First-principles data

Q: What does PBEsol give for a thin (111)-oriented layer of Ir3 Nb1 (about 9 Å thick, with Ni for the outermost Ir)?
A: The work function is 4.7 eV.

Q: What does r2SCAN+rVV10 give for a freestanding sheet of Nb1 S1 Se1 (R3m) (1 layer) (remark: doubtful)?
A: The work function is 6.0 eV.

Q: What does LDA give for the (110) surface of CaB6 (Pm-3m) (5.9 Å film) (remark: doubtful)?
A: The work function is 5.4 eV.
In the lab, CaB6 (Pm-3m) shows a work function of 2.86 eV (thermionic emitter).

Q: What does WC give for the (110) facet of half-Heusler TaFeSb (F-43m) (6.3 Å film) (remark: doubtful)?
A: The work function is 4.0 eV.

Q: What does PBEsol give for the (0001) surface of C40 TaSi2 (P6222) (8.7 Å film)?
A: The work function is 4.3 eV.
As measured, TaSi2 (P6222) has a work function of 4.71 eV (298 K).

Task: estimate the PBE result for antimony substituting for sulfur in a sheet of ordered GeSe0.75S0.25 (1 in 4).
Answer: work function 4.6 eV

Task: estimate the LDA result for the (100) facet of alpha-ThSi2-type lanthanum disilicide (10.7 Å film).
Answer: work function 3.7 eV

Q: What does PBEsol give for the (111) facet of Ag1 Al3 (Pm-3m) (7.0 Å film)?
A: The work function is 4.2 eV.

Q: What does PBEsol give for the (010) facet of diplatinum silicide (Pt2Si) (Pnma) (3.6 Å film)?
A: The work function is 5.2 eV.
When Pt2Si (I4/mmm) is measured, the work function is 5.6 eV.

Q: What does PBE give for the (110) facet of Ge1 Si1 Zr1 (F222) (6.6 Å film)?
A: The work function is 3.9 eV.

Q: What does PBE give for the (11-20) surface of TaSiC2 (P3m1) (6.4 Å film)?
A: The work function is 4.1 eV.

Task: estimate the PBE result for the (110) surface of half-Heusler ScNiSb (F-43m) (10.7 Å film).
Answer: work function 3.9 eV

Q: What does PBE give for the (110) facet of body-centered cubic molybdenum (19.8 Å film)?
A: The work function is 4.2 eV.
When the (110) surface of Mo (Im-3m) is measured, the work function is 4.95 eV ((110) face).

Task: estimate the optB88-vdW result for the (110) facet of ordered Ti0.5Zr0.5N (P4/mmm) (8.8 Å film).
Answer: work function 2.6 eV

Q: What does PBE give for the (111) facet of Al3 Ir1 (Pm-3m) (13.3 Å film)?
A: The work function is 4.4 eV.

Task: estimate the RPBE result for a (110) film of CoFe (about 8 Å thick, with Ga for the outermost Fe).
Answer: work function 4.4 eV

Q: What does PBEsol give for the (001) surface of HfTi2N3 (Immm) (13.7 Å film)?
A: The work function is 3.3 eV.

Task: estimate the PBEsol result for a thin (10-10)-oriented layer of magnesia (MgO) (about 12 Å thick, with Ni for the outermost Mg).
Answer: work function 5.6 eV

Task: estimate the PBEsol result for a freestanding sheet of Hf1 S2 Se2 Ta1 (Pm) (2 layers) (remark: doubtful).
Answer: work function 5.2 eV

Q: What does r²SCAN give for the (100) surface of Mg2Cu2SnSb (Pmn21) (4.3 Å film) (remark: doubtful: the k-mesh, or the interpolation on it, may be too coarse)?
A: The work function is 4.2 eV.

Q: What does PBEsol give for the (110) facet of niobium(IV) carbide (NbC) (F-43m) (8.5 Å film)?
A: The work function is 4.0 eV.
Experiment gives NbC (Fm-3m) a work function of 3.8 eV.

Task: estimate the LDA result for the (10-10) facet of anti-NiAs-type niobium mononitride (10.3 Å film).
Answer: work function 3.3 eV
In experiments on NbN (phase not stated), the work function is 3.92 eV.

Q: What does vdW-DF give for the (010) facet of Pd1 Pt1 Si2 (Pmc21) (6.1 Å film)?
A: The work function is 4.8 eV.

Task: estimate the PBE result for the (001) facet of Mo4 Nb3 (C2/m) (7.1 Å film).
Answer: work function 3.7 eV

Task: estimate the LDA result for the (101) facet of In2 Zn1 (I4/mcm) (6.5 Å film).
Answer: work function 4.3 eV

Q: What does r²SCAN give for a freestanding sheet of 4H(b)-tantalum(IV) selenide (1 layer)?
A: The work function is 4.8 eV.

Task: estimate the r2SCAN+SOC result for a freestanding sheet of ordered Ta0.75Nb0.25S2 (P-3m1) (1 layer).
Answer: work function 5.3 eV

Task: estimate the PBEsol result for the (10-10) surface of hcp La (P63/mmc) (9.5 Å film).
Answer: work function 3.1 eV
Experimentally, La (α, hexagonal, P63/mmc) has a work function of 3.5 eV.

Q: What does PBE give for the (010) facet of MnP-type platinum monosilicide (3.6 Å film)?
A: The work function is 5.1 eV.
Experiment gives PtSi (Pnma) a work function of 4.97 eV.

Task: estimate the LDA result for the (001) facet of trititanium pentaoxide (Ti3O5) (Cmcm) (9.7 Å film).
Answer: work function 3.5 eV

Task: estimate the SCAN result for a thin (100)-oriented layer of Cu1 Ti1 (about 8 Å thick, with Ag for the outermost Cu).
Answer: work function 3.8 eV

Task: estimate the r²SCAN result for the (100) facet of Bi1 Ca1 F1 Zn1 (P4/nmm) (6.3 Å film) (remark: doubtful).
Answer: work function 2.8 eV